Computed values

We ran DFT-PBE on Co3Ge2 (space group No. 187) (+1.5% uniaxial strain along [0001]) and found that its net magnetic moment is 0.4 μB/atom.

When PbCdTe2 (space group No. 160) is calculated with SevenNet-l3i5 (machine-learned potential) (remark: without LO-TO splitting), the highest zone-center phonon frequency is 135 cm-1.

We ran DFT (LDA) on Ti2PtNiSi4 (space group No. 6) (-1% biaxial strain in the (001) plane) and found that its longest distance from Ni to its first shell of neighbours is 2.367 Å and its strain normal to the (001) plane is 1.077 %.

We ran DFT-r2SCAN on a sheet of ZrSn2S3Se3 and found that its mean electron effective mass is 0.39 m_e.

When InGaSe2 (space group P63mc) is calculated with GW (G₀W₀@PBE), the theoretical smallest direct gap is 1.180 eV.

We ran DFT-PBE on Ti3Nb3SnSb (space group R3) (remark: doubtful: it includes the strain energy of another functional's geometry) and found that its formation energy is -0.3 eV/atom.

When Pt6GeSi2 (space group No. 189) is calculated with PET-OMAD-S (machine-learned potential), the bulk modulus is 210 GPa.

We ran DFT-r2SCAN on CsK2Mn2F9 (space group No. 190) and found that its net magnetic moment is 0.6 μB/atom.

When an atomically thin sheet of Sn2S3Se (+1.5% uniaxial strain along a shortest lattice vector) is calculated with DFT-r2SCAN, the electron affinity is 5.3 eV.

We ran SevenNet-0 (machine-learned potential) on RbLaTiNbO6 (space group No. 216) (remark: without LO-TO splitting) and found that its highest zone-center phonon frequency is 707 cm-1.

In experiments on unstrained CdGa2Se4 (I-4), the volume is 25.28 Å³/atom (diffraction). We ran DFT-r2SCAN on defect chalcopyrite CdGa2Se4 (+4.5% biaxial strain in the (001) plane) and found that its volume is 27 Å³/atom.

We ran DFT-PBE on SnSi5Ge6 (space group Cm) (+2.4% uniaxial strain along [100]) and found that its theoretical smallest direct gap is 0.297 eV.

We ran DFT-PBEsol on an atomically thin sheet of HfZrSn2Se8 (on the lattice of HfZrSn2S8) and found that its ionization energy is 5.4 eV.

We ran SevenNet-l3i5 (machine-learned potential) on CoCu5Sn6 (space group No. 148) (+3% biaxial strain in the (0001) plane, other dimensions held) and found that its energy relative to the unstrained cell is 16.98 meV/atom and its mean in-plane stress, positive in tension is 4.511 GPa.

We ran DFT-PBEsol on NbZrSi2O8 (space group No. 119) (+1.5% biaxial strain in the (110) plane) and found that its lattice constant a is 6.579 Å, its lattice constant c is 6.013 Å, its density is 4.702 g/cm³, its mean distance to the nearest neighbour is 1.719 Å, its shortest distance from Zr to its first shell of neighbours is 2.134 Å and its longest distance from Zr to its first shell of neighbours is 2.262 Å.

In the lab, unstrained Ge (4-layer polytype, P63/mmc) shows a highest zone-centre phonon of 299 cm⁻¹ (powder, Raman). We ran DFT-PBEsol on hexagonal-diamond Ge (space group No. 194) (-1.2% biaxial strain in the (0001) plane) (remark: without LO-TO splitting) and found that its highest zone-center phonon frequency is 298 cm-1.

When Mg3SeTe2 (space group No. 156) (-0.5% biaxial strain in the (0001) plane) is calculated with DFT (LDA), the theoretical band gap is 1.6 eV.

We ran DFT (LDA) on GeSb2Se4 (space group I-4m2) and found that its volume is 25 Å³/atom.

We ran DFT-PBEsol on Li4AgInPb2 (space group No. 166) and found that its formation energy is -0.3 eV/atom.

When TaW2N3 (space group No. 139) (on the lattice of TaNb2N3) is calculated with DFT-r2SCAN, the density of states within about 0.2 eV of the Fermi level is 0.589 states/eV per atom.

When Ga5P4As (space group No. 82) is calculated with DFT-PBEsol, the transverse speed of sound in a polycrystal is 3.400 km/s and the elastic Debye temperature is 409.6 K.

Experimentally, unstrained CsAu (Pm-3m) has an optical gap of 2.6 eV (optical absorption). When CsCl-type CsAu (space group No. 221) (+2% uniaxial strain along [110], other dimensions held) is calculated with PBE+SOC, the theoretical band gap is 1.1 eV.

When Cd2ZnSe3 (space group No. 119) is calculated with DFT-PBE, the mean electron effective mass is 0.06 m_e.

We ran r²SCAN+rVV10 on NaV2O5 (space group Pmmn) (started as Pmmn) (remark: doubtful: it includes the strain energy of another functional's geometry) and found that its energy relative to the Cmcm structure is -54.29 meV/atom.